First-principles data

[DFT-PBEsol] Pt3Fe3V2 (space group Pmmm), Pt_V (q = 0), supercell size: 32 atoms (remark: doubtful): electronic density of states near the Fermi level (within about 0.4 eV) = 0.809 states/eV per atom, spin polarisation in the vicinity of the Fermi level = -49.33 %, net spin magnetization integrated over the cell = 18.56 μB, maximum local spin moment = 2.693 μB
[r2SCAN+rVV10+SOC] Al4CuRu3 (space group Pmmm), Pb_Al (next to 6 Al and 8 Ru), substituted fraction x = 1/16 (remark: doubtful: it includes the strain energy of another functional's geometry): substitution energy = 3.31 eV
[DFT-PBEsol] dicesium pentafluoroaluminate (Cs2AlF5) (space group P4/mmm): V/N = 20.4 Å3/atom [measured: Cs2AlF5 (Pmn21): volume = 19.29 Å³/atom (295 K, diffraction)]
[DFT-PBEsol] K6Fe2O5 (space group Cm), S substituting for O (site 2 of 3), 1 in 10: calculated width of the largest electronic gap close to E_F = 1.079 eV, calculated electronic gap between occupied and empty levels = 1.079 eV
[DFT-r2SCAN] Ni2TiNa2S4 (010) surface (space group C2/m), d_slab = 3.5 Å: calculated band gap E_g = 0.22 eV
[DFT-r2SCAN] LiRb2As (space group Cmcm), Mn_Li, substituted fraction x = 1/8: length of lattice vector a = 10.64 Å, cell parameter along the b axis = 8.229 Å, length of lattice vector c = 6.216 Å, average of the 2 shortest interatomic distances from the doping site = 2.436 Å, change in average atomic volume = 0.356 %
[DFT-HSE06] In3Pd2 (space group P-3m1), vanadium replacing In (6-fold site), substituted fraction x = 1/18: electronic density of states near the Fermi level (within about 0.4 eV) = 0.248 states/eV per atom, spin polarisation in the vicinity of the Fermi level = 4.07 %, net spin magnetization integrated over the cell = 2.917 μB, maximum local spin moment = 2.701 μB
[MS1] Au4SrSb (space group F-43m): electronic density of states near the Fermi level (within about 0.4 eV) = 0.343 states/eV per atom
[DFT-r2SCAN] CrW3B4 (100) surface (space group Imm2), d_slab = 6.1 Å: mean nearest-neighbour distance = 2.025 Å, extent of the slab's atomic coordinates along the surface normal = 4.682 Å, separation of the closest pair of atoms = 1.788 Å
[DFT (LDA)] Cu6MgO8 (space group Fm-3m), Mg_Cu (q = 0), 30-atom supercell, referenced to the pure elements (remark: doubtful: it includes the strain energy of another functional's geometry): defect formation enthalpy ΔH_f = -2.97 eV
[DFT (LDA)] Mo3W2V3 (010) surface (space group Immm), d_slab = 10.9 Å: electronic density of states near the Fermi level (within about 0.2 eV) = 0.741 states/eV per atom
[HISS] GaLiK2F6 (space group Fm-3m): calculated width of the largest electronic gap close to E_F = 10.19 eV, calculated electronic gap between occupied and empty levels = 10.19 eV